Formula  Space group  Case  Theory  Remark  Result  experiment
BSb  F-43m  -  WC  -  electron effective mass m* 0.31 m_e  -
cubic Cs₂PtCl₆  Fm3̄m, No. 225  +1.5% uniaxial strain along [001]  SevenNet-l3i5 (machine-learned potential)  -  volume 32.8 A^3/atom  unstrained Cs2PtCl6 (Fm-3m): volume 29.41 Å³/atom (diffraction)
cubic Sn₅C₃  P4̄3m, No. 215  -  BLYP  -  incompressibility 59 GPa  -
monoclinic Ta₂MoC₃  C2/m, No. 12  +0.75% uniaxial strain along [001]  r2SCAN meta-GGA  -  computed band gap 0.00 eV  -
tetragonal HgClI  P4̄m2, No. 115  +3% shear strain between [100] and [001]  PBE+D3(BJ)  -  energy difference ΔE with respect to the unstrained lattice 0.254 meV atom⁻¹; shear stress 0.102 GPa  -
monoclinic ordered PbSe₀.₆Te₀.₄  C2/m, No. 12  -1% biaxial strain in the (001) plane  DFT (PBEsol)  -  maximum first-shell bond length around selenium 3.099 Å; out-of-plane strain ε_⊥ for the (001) orientation 0.781 %  -
orthorhombic ZrNb₂N₃  Immm, No. 71  +2.4% biaxial strain in the (100) plane  DFT (PBE)  -  a-axis lattice constant 3.095 Å; b-axis lattice constant 4.577 Å; c-axis length 9.833 Å; density ρ 7.607 g cm⁻³; mean nearest-neighbor separation 2.226 Å; shortest N–neighbor distance in the first coordination shell 2.209 Å  -
TaNbC2  P-3m1  on the lattice of TaMoC2  DFT (PBEsol)  -  density of electronic states g(E) within roughly 0.2 eV on either side of the Fermi level 0.681 states/eV per atom; avg. Fermi velocity v_F 3.683 10⁵ m/s  -
tetragonal LaYAl₂O₆  I4̄2m, No. 121  +0.8% uniaxial strain along [100]  DFT (PBEsol)  -  computed smallest valence-to-conduction band gap at the same k-point 3.635 eV  -
rhombohedral SrFe₂TiO₆  R32, No. 155  -  rigid-ion Morse (force field)  without LO-TO splitting  highest optical phonon frequency at Γ 817 cm⁻¹  -
Cs2FCl  R-3m  +2.4% biaxial strain in the (0001) plane, other dimensions held  r2SCAN meta-GGA  -  computed band gap 5.51 eV  -
hexagonal ordered In₀.₅Ga₀.₅S  P6̄m2, No. 187  +1.5% uniaxial strain along [0001]  PBE+D3(BJ)  -  a-axis lattice constant 3.722 Å; c-axis length 16.08 Å; density ρ 4.280 g cm⁻³; mean nearest-neighbor separation 2.442 Å; shortest S–neighbor distance in the first coordination shell 2.383 Å; maximum first-shell bond length around sulfur 2.501 Å  -
hexagonal LiPbSi  P6₃/mmc, No. 194  on the lattice of LiPbGe  DFT-LDA  without LO-TO splitting  highest optical phonon frequency at Γ 299 cm⁻¹  -
half-Heusler TiNiSi  -  -1.2% biaxial strain in the (110) plane  GW (G0W0 from PBE)  -  computed band gap 1.05 eV  -
hexagonal Cd₄As₂Se  P6̄m2, No. 187  -  DFT-LDA  -  ΔE_f -0.06 eV atom⁻¹  -
monoclinic Zn₂Ge₂AsP₃  C2, No. 5  -  PBE+D3  -  computed band gap 1.04 eV  -